Hg2ZnTe3 [Imm2], (010) surface plane, 13.8-Å-thick slab by HSEsol -> calculated direct gap E_g,dir 1.217 eV
SnPb2S3 [Immm], (010) surface plane, 8.8-Å-thick slab by HSEsol -> calculated direct gap E_g,dir 0.997 eV
SnSi2N4 [P21/m] by HSE06@PBE -> calculated direct gap E_g,dir 3.779 eV
fluorite-type strontium chloride [Fm-3m], (110) surface plane, 12.2-Å-thick slab by SCAN -> calculated direct gap E_g,dir 5.261 eV [experimental value: bulk SrCl2 (Fm-3m): band gap 7.5 eV (Cl K and L2)]
MoSeTe [P63mc], 2D form, 2 ML by PBE+D3(BJ) -> calculated direct gap E_g,dir 0.861 eV
Cd2Zn3S3Se2 [R3m], (11-20) surface plane, 6.0-Å-thick slab by revTPSS -> calculated direct gap E_g,dir 2.331 eV
LiGaTe2 [R3m], (11-20) surface, 4.3 Å film by DFT (PBEsol) -> calculated direct gap E_g,dir 2.186 eV [experimental value: bulk LiGaTe2 (chalcopyrite, I-42d): band gap 2.31 eV]
ordered Mg0.5Zn0.5O [R3m], (11-20) surface plane, 6.5-Å-thick slab by DFT-LDA -> calculated direct gap E_g,dir 1.985 eV [experimental value: Mg0.5Zn0.5O (alloy, P63mc): band gap 4.5 eV (film)]
chalcopyrite copper gallium selenide by HSE06 hybrid DFT -> calculated direct gap E_g,dir 1.308 eV [experimental value: band gap 1.7 eV (experimental value quoted from Samanta)]
ordered GaAs0.6Sb0.4 [Cm], (010) surface plane, 8.4-Å-thick slab by PBE+D3(BJ) -> calculated direct gap E_g,dir 1.107 eV [experimental value: GaAs0.6Sb0.4 (alloy, F-43m): band gap 0.95 eV (298 K, E0 transition; flash-evaporated films and bulk samples, optical measurement)]
KCNS [Pbcm], (010) surface plane, 13.1-Å-thick slab by DFT (PBEsol) -> calculated direct gap E_g,dir 4.140 eV
Rb2SiBrI5 [I4mm] by DFT (PBEsol) (remark: doubtful: the gap is so narrow that the bands may be crossed or inverted) -> calculated direct gap E_g,dir 0.073 eV
wurtzite CdS [P63mc], (10-10) surface, 10.9 Å film by HSE06@PBE -> calculated direct gap E_g,dir 2.295 eV [experimental value: bulk CdS (wurtzite, P63mc): band gap 2.42 eV (at Γ)]
potassium phosphide [P63/mmc], (0001) surface plane, 10.1-Å-thick slab by DFT (PBE) -> calculated direct gap E_g,dir 0.354 eV
galena (PbS) [Fm-3m], (110) surface, 8.5 Å film by HSE06 hybrid DFT -> calculated direct gap E_g,dir 2.144 eV [experimental value: bulk PbS (rocksalt, Fm-3m): smallest direct gap 0.41 eV (300 K, direct)]
MgF2 [Pa-3], (001) surface, 5.0 Å film by DFT (PBEsol) -> calculated direct gap E_g,dir 5.638 eV [experimental value: bulk MgF2 (P42/mnm): band gap 12.4 eV (reflectance)]
CdHgTe2 [R3m] by r2SCAN meta-GGA (remark: doubtful: the gap is so narrow that the bands may be crossed or inverted) -> calculated direct gap E_g,dir 0.137 eV
BiSbSeTe2 [R3m] by HSE06@PBE -> calculated direct gap E_g,dir 0.444 eV
Pb2SnSSe2 [P3m1], (11-20) surface plane, 6.5-Å-thick slab by DFT-LDA -> calculated direct gap E_g,dir 0.714 eV
2H-tin(IV) sulfide by HSE06 hybrid DFT -> calculated direct gap E_g,dir 2.677 eV [experimental value: smallest direct gap 2.88 eV (CdI2 type, single crystal, forbidden direct transitions, optical absorption)]
GeBiSbSe4 [R3m] by rev-vdW-DF2 -> calculated direct gap E_g,dir 0.384 eV
ordered Ge0.5Si0.5O2 [C2221], (110) surface plane, 5.0-Å-thick slab by r2SCAN meta-GGA -> calculated direct gap E_g,dir 5.205 eV
ordered Cd0.5Zn0.5Te [R3m], (11-20) surface plane, 6.6-Å-thick slab by HSE06@PBE -> calculated direct gap E_g,dir 2.375 eV
CuPt-ordered Ga0.5Al0.5As, (11-20) surface plane, 4.0-Å-thick slab by DFT (PBE) -> calculated direct gap E_g,dir 1.861 eV